Computed values

| Compound | Space group | System | Functional | Result | observed |
|---|---|---|---|---|---|
| MgTl2Se4 | R-3m, rhombohedral | - | BEEF-vdW | computed band gap 0.00 eV | - |
| BaAg2O2 | I41/amd, tetragonal | - | vdW-DF-cx | V/N 18.0 A^3/atom | - |
| Cd4Pb2SSe5 | P3m1 | - | DFT-PBEsol | harmonic average of the effective mass of holes over crystal directions 1.008 m_e | - |
| RhO2F6 | P-1, triclinic | at p = 2 GPa | r²SCAN+D3(BJ) | net spin moment 0.11 Bohr magnetons per atom | - |
| pyrite PtP2 | - | - | DFT-PBEsol | V/N 15.4 A^3/atom | volume = 15.40 Å³/atom (diffraction) |
| vacancy-ordered double perovskite Rb2SnCl6 | - | uniaxial strain ε = -2% along [001] | MACE-MPA-0 (machine-learned potential) | E(ε) − E(0) 0.363 meV/atom; axial stress under uniaxial loading (tensile positive) -0.184 GPa | - |
| Zn2SnS4 | I-42m, tetragonal | - | PET-OMat-S (machine-learned potential) | bulk modulus 35 GPa | - |
| Mg5SSe4 | I4/mmm, tetragonal | +1.5% biaxial strain parallel to (001), zero out-of-plane strain | DFT-r2SCAN | average nearest-neighbor distance 2.674 angstrom; shortest center-to-vertex distance in the Se coordination polyhedron 2.665 angstrom; longest Se bond length in the first coordination shell 2.788 angstrom | - |